First-principles data

| Compound | Space group | Case | Method | Remark | Result | experiment |
|---|---|---|---|---|---|---|
| MnGaB | C2/m | - | r2SCAN | - | volumetric mass density 7.258 g/cm3; mean nearest-neighbour distance 1.991 Å; a 7.468 Å; lattice parameter b 2.929 Å; angle β between the conventional lattice vectors a and c 92.06 degrees | - |
| monoclinic Zn₂Hg₄TeSSe₄ | Cm, monoclinic | 1/1 SL | HSE06 | - | calculated band-gap energy 0.53 eV | - |
| B2 NiGa | Pm$\bar{3}$m | - | PBEsol | - | calculated band-gap energy 0.00 eV | - |
| ScRuGa | Imma | - | LDA | - | density of states N(E) averaged over approximately E$_{F}$ ± 0.4 eV 0.749 states/eV per atom | - |
| AgAuIn$_{4}$ | P$\bar{6}$m2 | 3 + 3 superlattice | SOGGA | doubtful: it includes the strain energy of another functional's geometry | formation energy per atom -0.04 eV/atom | - |
| Pd$_{2}$NiPtSi$_{2}$ | Pmm2 | 3 + 3 superlattice | MACE-MPA-0 (machine-learned potential) | - | Voigt–Reuss–Hill shear modulus 41.00 GPa; VRH Young's modulus 114.2 GPa; ν (Hill average) 0.392; polycrystalline P-wave velocity 4.744 km/s; transverse elastic wave velocity in the polycrystal 1.997 km/s; θ$_{D}$ from elastic constants 278.5 K | - |
| SrZnIn$_{2}$Sn | I4mm | - | LDA | - | density of states N(E) averaged over approximately E$_{F}$ ± 0.4 eV 0.318 states/eV per atom | - |
| CrFeIr$_{2}$ | Pmm2 | - | MACE-MPA-0 (machine-learned potential) | - | bulk modulus 246 GPa | - |
| Y$_{3}$ZrIr$_{2}$Rh$_{2}$ | P4mm | 2 + 2 superlattice | MS0 | doubtful: it includes the strain energy of another functional's geometry | formation energy per atom -0.81 eV/atom | - |
| Fe$_{3}$Co | Pmmn | - | PBEsol | doubtful | formation energy per atom 0.01 eV/atom | - |
| MnCoGe | Pnma | - | PBEsol | - | density of states N(E) averaged over approximately E$_{F}$ ± 0.4 eV 0.647 states/eV per atom; spin polarisation of the electronic states near the Fermi level -29.34 %; maximum local spin moment 3.004 μB | ordered moment = 3.54 μB (for Mn, 1.2 K, neutron powder diffraction) |
| YIrAs | I4$_{1}$md | - | PET-MAD-S 1.6 (machine-learned potential) | - | Voigt–Reuss–Hill shear modulus 31.95 GPa; VRH Young's modulus 88.86 GPa; elastic constant C$_{11}$ 154.2 GPa; elastic constant C$_{12}$ 107.0 GPa; elastic constant C$_{13}$ 129.7 GPa; elastic constant C$_{33}$ 220.6 GPa | - |